Relaxed structures from a DFT study of Be on Al's site in AlN (P63mc)

They can include metastable forms and reference structures, such as a clean host or a free molecule. Learned potentials proposed many of the starting structures, and made any amorphous part.

A periodic cell (Al31BeN32, charge +1, net moment 2 μB), relaxed in HSE06 with forces of up to 0.32 eV/Å left:
64
Lattice="7.7677 2.6908 -4.9791 -1.5535 8.0724 -4.9791 7.7677 2.6908 4.9791" pbc="T T T"
N 7.768 9.858 -8.054
N 4.656 9.861 -8.049
Al 6.214 8.966 -7.463
N 7.766 6.199 -5.556
N 4.654 6.281 -5.55
N 3.088 8.972 -5.55
N 6.214 8.954 -5.558
N 9.321 8.951 -5.552
N 10.888 11.668 -5.548
Be 7.76 4.49 -5.404
Al 4.703 4.483 -4.987
Al 6.235 7.142 -4.987
Al 9.297 7.133 -4.983
Al -0.029 7.22 -4.989
Al 3.1 7.178 -4.981
Al 4.659 9.856 -4.974
Al 7.763 9.853 -4.976
Al 10.871 9.865 -4.983
Al 12.455 12.598 -4.985
N 1.55 4.484 -3.069
N 4.656 4.487 -3.072
N 10.882 4.487 -3.071
N 3.104 7.177 -3.055
N 6.209 7.176 -3.074
N 9.324 7.182 -3.07
N 12.428 7.179 -3.065
N 4.66 9.869 -3.069
N 7.765 9.87 -3.07
N 10.874 9.867 -3.062
N 13.98 9.865 -3.068
N 7.768 4.484 -2.821
Al -0.002 3.581 -2.484
Al 3.101 3.589 -2.491
Al 6.168 3.56 -2.473
Al 9.37 3.558 -2.479
Al 1.546 6.269 -2.49
Al 4.665 6.276 -2.486
Al 7.768 6.332 -2.473
Al 10.876 6.283 -2.483
Al 3.115 8.978 -2.489
Al 6.212 8.971 -2.49
Al 9.314 8.975 -2.491
Al 12.432 8.969 -2.483
Al 10.867 11.662 -2.493
N 1.479 0.94 -0.573
N 3.109 3.587 -0.58
N 6.21 3.58 -0.574
N 9.335 3.579 -0.573
N 4.661 6.276 -0.571
N 7.771 6.285 -0.575
N 10.889 6.284 -0.575
N 14.05 6.319 -0.576
N 6.215 8.967 -0.583
N 9.311 8.982 -0.573
Al 3.053 1.796 -0.013
Al 4.656 4.479 0.006
Al 7.77 4.484 0
Al 10.882 4.493 0.006
Al 6.216 7.182 0.006
Al 9.326 7.181 0.005
N 7.765 4.485 1.896
N 10.869 4.484 1.913
Al 6.219 3.591 2.495
Al 9.31 3.591 2.511

A periodic cell (Al31BeN32, charge +1, net moment 2 μB), relaxed in DD-RSH-CAM with forces of up to 0.15 eV/Å left:
64
Lattice="7.7677 2.6908 -4.9791 -1.5535 8.0724 -4.9791 7.7677 2.6908 4.9791" pbc="T T T"
N 4.653 9.864 -8.052
N 7.765 9.875 -8.052
Al 3.11 8.957 -7.457
Al 6.205 8.969 -7.458
N 7.769 6.203 -5.569
N 4.657 6.28 -5.562
N 3.101 8.968 -5.559
N 6.221 8.951 -5.558
N 9.315 8.952 -5.557
N 10.887 11.673 -5.555
Be 7.68 4.544 -5.49
Al 4.699 4.493 -4.977
Al 6.225 7.137 -4.979
Al 9.305 7.138 -4.976
Al 3.109 7.174 -4.967
Al 7.768 9.835 -4.975
Al 4.665 9.851 -4.969
Al 10.875 9.866 -4.975
Al 12.454 12.59 -4.976
N 1.552 4.488 -3.073
N 4.656 4.483 -3.076
N 10.868 4.483 -3.066
N 3.106 7.176 -3.066
N 6.212 7.178 -3.077
N 9.319 7.18 -3.073
N 12.421 7.176 -3.069
N 4.657 9.866 -3.072
N 7.761 9.866 -3.052
N 10.871 9.868 -3.075
N 13.977 9.872 -3.071
N 7.768 4.484 -2.797
Al -0.004 3.609 -2.495
Al 3.103 3.603 -2.476
Al 6.157 3.557 -2.465
Al 1.562 6.273 -2.48
Al 4.663 6.276 -2.482
Al 7.766 6.342 -2.465
Al 10.872 6.286 -2.476
Al 3.116 8.965 -2.478
Al 6.198 8.963 -2.479
Al 9.334 8.97 -2.48
Al 12.425 8.97 -2.48
Al 9.373 3.557 -2.433
N 3.11 3.59 -0.582
N 6.204 3.578 -0.57
N 4.66 6.278 -0.583
N 7.771 6.291 -0.57
N 10.894 6.28 -0.577
N 14.05 6.316 -0.587
N 6.214 8.964 -0.584
N 9.32 8.972 -0.582
N 1.519 0.918 -0.528
N 9.331 3.581 -0.532
Al 3.138 1.825 0.021
Al 4.652 4.494 0.012
Al 7.747 4.495 -0.014
Al 10.9 4.498 0.005
Al 6.202 7.177 0.011
Al 9.337 7.178 0.01
Al 7.759 9.821 0.011
N 7.747 4.496 1.901
N 10.868 4.486 1.932
Al 9.296 3.596 2.305
Al 6.194 3.58 2.486
